First-principles data

PET-MAD-S 1.6 (machine-learned potential) gives trigonal SrLaZn$_2$Sb$_2$ (space group P-3m1) (remark: without LO-TO splitting) a highest-frequency Γ mode without LO–TO splitting of 176 cm-1. HSE06+D3 gives rhombohedral bismuth telluride (-3.6% uniaxial deformation along [1-100], cell otherwise fixed) (remark: without LO-TO splitting) a highest-frequency Γ mode without LO–TO splitting of 153 cm-1. In the lab, unstrained Bi2Te3 (R-3m) shows a highest zone-centre phonon of 134 cm⁻¹ (single crystal, 298 K, A1g Raman mode, bulk, Raman spectroscopy). hybrid DFT (HSE06) predicts that tetragonal TiMo$_5$Pt$_2$ (space group P-4m2) has an electronic density of states near the Fermi level (within about 0.2 eV) of 0.787 states/eV per atom. DFT (r2SCAN) predicts that rhombohedral MgSn$_4$Se$_5$ (space group R-3m) (biaxial ε$_∥$ = +1%, (0001) plane) has an electronic density of states near the Fermi level (within about 0.2 eV) of 0.013 states/eV per atom, a strain-induced change in total energy of 1.311 meV atom⁻¹ and an average in-plane normal stress (+ tensile, − compressive) of 0.815 GPa. HSEsol+SOC predicts that HfGeS (space group P4/nmm) has a computed VBM–CBM gap of 0.00 eV. PET-MAD-S 1.6 (machine-learned potential) predicts that tetragonal Cd$_2$GeSiAs$_4$ (space group I-4) has a mean atomic volume of 24.6 Å^3/atom. hybrid DFT (HSE06) gives monoclinic Mg$_2$ScPd$_2$ (space group C2/m) (-0.8% [001] uniaxial strain) a strain-induced change in total energy of 0.177 meV atom⁻¹ and a uniaxial stress σ (positive in tension) of -0.283 GPa. DFT (r2SCAN) gives triclinic Ta$_2$As$_3$P (space group P1) a volumetric mass density of 9.784 g cm⁻³, a nearest-neighbor distance averaged over all atoms of 2.540 angstrom, a ⟨d$_{NN}$⟩ for P of 2.343 angstrom and a ⟨d$_{NN}$⟩ for As of 2.576 angstrom. v2-sregTM gives monoclinic HfNbV$_2$C$_4$ (space group P2/m) an electronic density of states near the Fermi level (within about 0.2 eV) of 0.457 states/eV per atom. hybrid DFT (HSE06) gives LiLu2RuO6 (space group P21/c) (-0.8% uniaxial strain along [010]) a lowest zone-center optical phonon frequency (negative if imaginary) of 59.31 cm-1. DFT (r2SCAN) gives tetragonal InGa$_4$Sb$_5$ (space group I-4m2) a formation energy of -0.22 eV per atom. DFT-PBEsol gives CaMgPH (space group R-3m) a mean atomic volume of 18.1 Å^3/atom. DFT (LDA) gives rhombohedral Cd$_4$N$_2$BrI (space group R-3m) a formation energy of -0.04 eV per atom. DFT-PBEsol predicts that tetragonal Nb$_4$GaSi (space group I422) has a formation energy of -0.46 eV per atom. DFT (r2SCAN) gives monoclinic Na$_2$MoO$_2$Te$_2$ (space group C2/c) a formation energy of -1.32 eV per atom. hybrid DFT (HSE06) gives β-rubidium silanide (remark: doubtful: two programs disagree under PBEsol) a b lattice parameter of 5.572 angstrom and a lattice parameter c of 7.185 angstrom. LDA+SOC predicts that orthorhombic IrRh$_2$ (space group Immm) has an electronic density of states near the Fermi level (within about 0.2 eV) of 1.123 states/eV per atom. DFT (LDA) gives monoclinic In$_2$ZnZrN$_4$ (space group Pm) an electron effective mass m* of 0.19 m_e. vdW-DF-cx predicts that triclinic manganese orthovanadate (space group P-1) (in the Zn$_3$V$_2$O$_8$ lattice) has a largest local magnetic moment (spin contribution) of 4.375 μ_B. As measured, unstrained Mn3V2O8 (Cmce) has an ordered moment of 3.9 μB (for Mn, 3.04 K, neutron powder diffraction). vdW-DF-cx predicts that rhombohedral SnSTe (space group R-3m) has an electronic density of states near the Fermi level (within about 0.2 eV) of 0.314 states/eV per atom. r2SCAN+D3(BJ) predicts that 2H-tantalum disulfide (biaxial ε$_∥$ = +1.5%, (0001) plane) has a mean atomic volume of 19.8 Å^3/atom. In experiments on unstrained TaS2 (P63/mmc), the volume is 19.18 Å³/atom (diffraction). DFT-PBEsol gives hexagonal ZrWSi (space group P-62m) an electronic density of states near the Fermi level (within about 0.2 eV) of 0.984 states/eV per atom. PET-MAD-S 1.6 (machine-learned potential) predicts that rhombohedral InGa$_4$NAs$_4$ (space group R3m) has a K$_0$ of 72 GPa. hybrid DFT (HSE06) gives trigonal SrZn$_2$Bi$_2$ (space group P-3m1) an electronic density of states near the Fermi level (within about 0.2 eV) of 0.039 states/eV per atom, a G$_H$ of 12.77 GPa, a Young's modulus (Voigt–Reuss–Hill average) of 34.58 GPa, a Poisson's ratio (Voigt–Reuss–Hill average) of 0.354, an aggregate compressional wave velocity V$_P$ of 2.807 km s⁻¹ and a polycrystalline shear wave velocity of 1.335 km s⁻¹.